DFT results

[PBEsol] strontium bismuth oxide Sr₃Bi₂O (space group Cmcm): V/N = 30.0 Å³/atom
[PBEsol] Br₄Cl₂ReTl₂ (space group C2/m), (001) facet, film 17.7 angstroms in thickness (remark: not the ground state): IP = 5.40 eV
[r2SCAN] intermetallic TiNb₁₄Al (space group P4/mmm), neutral Nb-site vacancy (site 1 of 5), supercell size: 32 atoms: mean density of states in a window of roughly ±0.4 eV centred on EF = 1.151 states/eV per atom
[PBEsol+DMFT] intermetallic Co₂FeAl (space group Fm-3m), Li on the Fe site, sublattice concentration 1/8: highest long-lived on-site d-electron moment in the paramagnetic (PM) phase = 2.548 μ_B, largest instantaneous d-electron local moment = 2.766 μ_B
[HSE06] intermetallic Y₂Ir₃Zn (space group R-3m), neutral O in an interstitial position, supercell size: 24 atoms: mean density of states in a window of roughly ±0.4 eV centred on EF = 0.464 states/eV per atom
[HSE06] cadmium telluride CdTe (space group Pnma), (010) facet, film 9.5 angstroms in thickness: computed electronic band gap = 2.30 eV [measured: bulk CdTe (cubic, F-43m): band gap 1.45 eV]
[PBEsol] copper hafnium sulfide Cu₂HfS₃ (space group P2₁/m): E_form = -0.92 eV per atom
[RS-DDH] CsLaIn2Br6 (space group R3): computed widest band gap in the vicinity of the Fermi level = 4.467 eV, computed E_LUMO − E_HOMO = 4.467 eV
[LDA] potassium chloride KCl₃ (space group P-1), (001) facet, film 7.6 angstroms in thickness: IP = 7.27 eV
[r²SCAN+D3(BJ)-ATM] AsSSc₂ (space group R-3m): V/N = 18.9 Å³/atom
[HSE12s] Cl₂Co₂O₄Sr₃ (space group I4/mmm), (101) facet, film 3.8 angstroms in thickness: magnetic moment = 0.55 Bohr magnetons per atom
[HSE06] CsSc3Cu2Te6 (space group C2/m), neutral Cu-on-Sc antisite (6-fold site), 36-atom cell: computed widest band gap in the vicinity of the Fermi level = 0.885 eV, computed E_LUMO − E_HOMO = 0.000 eV
[CAM-B3LYP] S₂SeZn₃ (space group Cmc2₁), In on the Zn site (site 3 of 3), x_In = 8.33%: computed widest band gap in the vicinity of the Fermi level = 2.994 eV, computed E_LUMO − E_HOMO = 0.000 eV
[PBEsol] intermetallic FeIr₂Rh (space group Pmm2), (110) facet, film 6.5 angstroms in thickness (remark: not the ground state): mean nearest-neighbour (NN) spacing = 2.591 Å, separation of the film's two opposite outermost atomic planes = 4.277 Å, shortest interatomic distance d_min = 2.557 Å
[HSE06] intermetallic Sc₂CuGa₂ (space group C2/m), neutral Cu-on-Sc antisite defect (10-fold site), 30-atom simulation cell, with respect to the elemental phases (remark: doubtful: it includes the strain energy of another functional's geometry): formation energy = 1.81 eV
[PBEsol+SOC] intermetallic NbRh (space group P4/mmm), W on the Nb site, x_W = 25%: mean density of states in a window of roughly ±0.4 eV centred on EF = 0.804 states/eV per atom
[LDA] cadmium mercury zinc sulfide CdHg₄ZnS₆ (space group Cm), (010) facet, film 18.4 angstroms in thickness: electron affinity = 5.44 eV
[r²SCAN+rVV10+SOC] nickel telluride NiTe (space group R3m), (11-20) facet, film 15.5 angstroms in thickness: computed electronic band gap = 0.00 eV
[WC] Ba3SrNb2O9 (space group P-3m1), Sc substituting for Ba (12-fold site), 1 in 9 (remark: doubtful: it includes the strain energy of another functional's geometry): substitution energy E_sub = 2.06 eV
[LDA] gallium aluminum nitride Ga₃AlN₄ (space group Cm), (010) facet, film 7.9 angstroms in thickness (remark: doubtful: it includes the strain energy of another functional's geometry): surface energy per unit area = 2.26 J m⁻²
[vdW-DF2] In₂SeTe (space group P2/m) (remark: doubtful: the k-points may have missed a band edge, or a crossing of bands): computed electronic band gap = 0.25 eV
[PBEsol+D3(BJ)-ATM+SOC] UMoC2 (space group Pnma) (remark: doubtful: it includes the strain energy of another functional's geometry): E_form = -0.35 eV per atom
[HSE06] barium zirconium titanium oxide Ba₂ZrTiO₆ (space group P4mm), Sc on the Ti site, sublattice concentration 1/4 (remark: doubtful: the moment doesn't fit the electron count, so bands are partly filled on this k-mesh): computed widest band gap in the vicinity of the Fermi level = 4.007 eV, computed E_LUMO − E_HOMO = 0.000 eV, total magnetization of the cell = 0.500 μ_B, largest on-site spin moment = 0.137 μ_B [measured: undoped Ba2ZrTiO6 (alloy, Pm-3m): band gap 3.3 eV (diffuse reflectance)]
[PET-OMAD-S (machine-learned potential)] intermetallic ZrAuIn (space group P6₃mc), (11-20) facet, film 9.1 angstroms in thickness: surface energy per unit area = 1.47 J m⁻²